Simulation summary

crystal	space group	method	computed band gap [eV]	expt.
indium gallium selenide InGaSe3	Cc, monoclinic	GW (G₀W₀@r2SCAN)	2.03	-
potassium niobium sulfide K3NbS4	I-43m, cubic	r²SCAN	2.52	-
zinc indium tin nitride ZnIn2SnN4	P-42m, tetragonal	HSE06	0.78	-
Eu2CuZnSn2 intermetallic	P3m1, trigonal	r2SCAN+rVV10	0.00	-
ilmenite-type sodium manganese trichloride	-	r2SCAN+U+rVV10	4.50	-
sodium chromium arsenide Na2CrAs2	I-42d, tetragonal	r²SCAN	0.00	-
cobalt(II) perchlorate (Co(ClO4)2)	R-3, rhombohedral	r2SCAN+rVV10	1.84	-
Na3BiO4	C2/m	HSE06	2.56	Na3BiO4 (monoclinic, P2/c): band gap = 2.61 eV (powder)
tribarium silicate (Ba3SiO5)	I4/mcm, tetragonal	r²SCAN	4.01	-
Li5EuPb2	P4/mmm	r²SCAN	0.00	-
K2Co(CO3)2	C2/m	PBEsol	0.31	-
lithium manganese phosphide LiMnP	P4/nmm, tetragonal	r2SCAN+rVV10	0.63	-